First-principles data

| Compound | Symmetry | System | Functional | Remark | Calculated band gap [eV] | lab value |
|---|---|---|---|---|---|---|
| In3As2Sb | Imm2, no. 44 | - | DFT (r2SCAN) | - | 0.00 | - |
| Ni3AgN | P4/mmm, no. 123 | on the lattice of Mn3AgN | HSE03 | - | 0.00 | - |
| B6N5P | Cm, no. 8 | -1% biaxial strain in the (010) plane | DFT-LDA | - | 1.34 | - |
| KNa2Cl3 | Immm, no. 71 | - | DFT-LDA | - | 4.97 | - |
| Sn3SSe5 | P3m1 | -2% biaxial strain in the (0001) plane | HSE06@PBE | - | 1.02 | unstrained Sn3SSe5 (alloy, P-3m1): optical gap = 1.41 eV (300 K, piezoreflectance) |
| BiVS4 | P-6m2, no. 187 | +0.8% uniaxial strain along [11-20] | DFT-LDA | - | 0.00 | - |
| Cs2HF | R-3m | - | HSE06@PBE | - | 4.20 | - |
| Na3ClI2 | P-3m1 | - | DFT-LDA | - | 2.96 | - |
| 24R-SiC | R3m, no. 160 | - | PBE+D3(BJ) | - | 1.71 | band gap = 2.73 eV (24-layer polytype, optical) |
| TaNb2PO10 | P4mm, no. 99 | - | DFT (PBE) | - | 0.40 | - |
| CuAuO2 | R-3m, no. 166 | - | HSE03+SOC | - | 0.00 | - |
| β-Sn3N4 | - | -2% uniaxial strain along [0001] | DFT (PBEsol) | doubtful: the gap is so narrow that the bands may be crossed or inverted | 0.11 | unstrained Sn3N4 (γ, spinel, Fd-3m): band gap = 1.55 eV |
| SnSiS4 | P-4m2, no. 115 | - | r2SCAN+rVV10 | - | 1.68 | - |
| AlBP2 | C2/m, no. 12 | - | DFT (PBE) | - | 0.00 | - |
| Cd2HgS2Se | Imm2 | - | HSE06@PBE | - | 1.13 | - |
| NaNO3 | R32, no. 155 | +6.75% shear strain between [1-100] and [0001] | GW (G₀W₀@PBE) | - | 7.23 | - |
| SnBi2Te4 | I-4m2 | at 3 GPa | DFT (PBE) | - | 0.00 | - |
| wurtzite-derived MgGeN2 | - | -2.25% biaxial strain in the (001) plane | PBEsol+D3 | - | 2.86 | MgGeN2 (Pna21): band gap = 4.28 eV (film, optical transmittance) |
| β-GaN | - | - | hybrid DFT (HSE06) | - | 2.84 | band gap = 3.27 eV (sphalerite) |
| B3As2Sb | P3m1, no. 156 | -2.4% uniaxial strain along [0001] | GW (G₀W₀@PBE) | - | 1.25 | - |
| Hf2Zr3S7Se3 | P3m1, no. 156 | +1.5% biaxial strain in the (0001) plane | rev-vdW-DF2 | - | 0.56 | - |
| Ba2ZrTiO6 | I4mm, no. 107 | on the lattice of Pb2ZrTiO6 | DFT (PBE) | - | 2.34 | unstrained Ba2ZrTiO6 (alloy, Pm-3m): band gap = 3.3 eV (diffuse reflectance) |
| SnZnO2 | P4mm, no. 99 | at 2 GPa | PBE+D3 | - | 1.05 | - |
| pyrite IrTe2 | - | - | AM05 | - | 0.00 | IrTe2 (C2/m): band gap = 0 eV (a metal, no gap) |